Calculated properties

AgAuIn2 (space group No. 38), keeping the AgZnIn2 lattice
functional: DFT (r2SCAN)
mean distance to the nearest neighbour: 2.752 Å
mean distance from the Au site to its 9 nearest neighbours: 2.900 Å

MgCdSSe (space group No. 156), pressurized to 2 GPa
functional: DFT (LDA)
volume: 23.8 Å³/atom

Te4O4SeS3 (space group No. 8)
functional: r²SCAN+D3(BJ)
electron effective mass: 0.28 m_e

Zn2LaS3 (space group No. 164)
functional: DFT (LDA)
density of states within about 0.2 eV of the Fermi level: 0.305 states/eV per atom

chlorine (space group No. 64), pressurized to 2 GPa
functional: rVV10
lowest optical phonon at the zone centre (negative if imaginary): 60.20 cm⁻¹

GaGe2Sb (space group I-42d)
functional: hybrid DFT (HSE06)
remark: doubtful
theoretical smallest direct gap: 0.298 eV

fluorite-type nickel disilicide, uniaxial strain ε = +3% along [110]
functional: DFT (LDA)
density of states within about 0.2 eV of the Fermi level: 0.295 states/eV per atom
mean Fermi velocity: 6.684 10⁵ m/s

BeZnSe2 (space group No. 31)
functional: DD-r²SCANH
theoretical band gap: 3.78 eV

SnSi4Ge2C (space group No. 6), -1% equibiaxial strain in (001)
functional: DFT (LDA)
density of states within about 0.2 eV of the Fermi level: 0.127 states/eV per atom
energy relative to the unstrained cell: 2.152 meV/atom
mean in-plane stress, positive in tension: -1.630 GPa

CaLaPdCu (space group No. 38)
functional: SevenNet-0 (machine-learned potential)
formation energy: -0.50 eV/atom

SrSnV2O8 (space group No. 164), -1.5% equibiaxial strain in (11-20)
functional: DFT (r2SCAN)
lattice constant a: 5.520 Å
lattice constant c: 6.771 Å
density: 3.999 g/cm³
mean distance to the nearest neighbour: 1.793 Å
shortest distance from O to its first shell of neighbours: 1.630 Å
longest distance from O to its first shell of neighbours: 1.731 Å

In3GaSb4 (space group No. 121)
functional: DFT (PBEsol)
formation energy: -0.08 eV/atom

Pb4CdSnS6 (space group P-3m1)
functional: N12
hole mass (harmonic mean over directions): 0.248 m_e

HfVAl (space group P4/nmm)
functional: r²SCAN-L
remark: doubtful: it includes the strain energy of another functional's geometry
formation energy: -0.22 eV/atom

LaGa3Al (space group No. 107)
functional: OFR2
volume: 20.2 Å³/atom

NiAs-type chromium monotelluride (space group No. 194)
functional: MACE-MPA-0 (machine-learned potential)
volume: 23.3 Å³/atom
expt.: volume 21.31 Å³/atom (diffraction)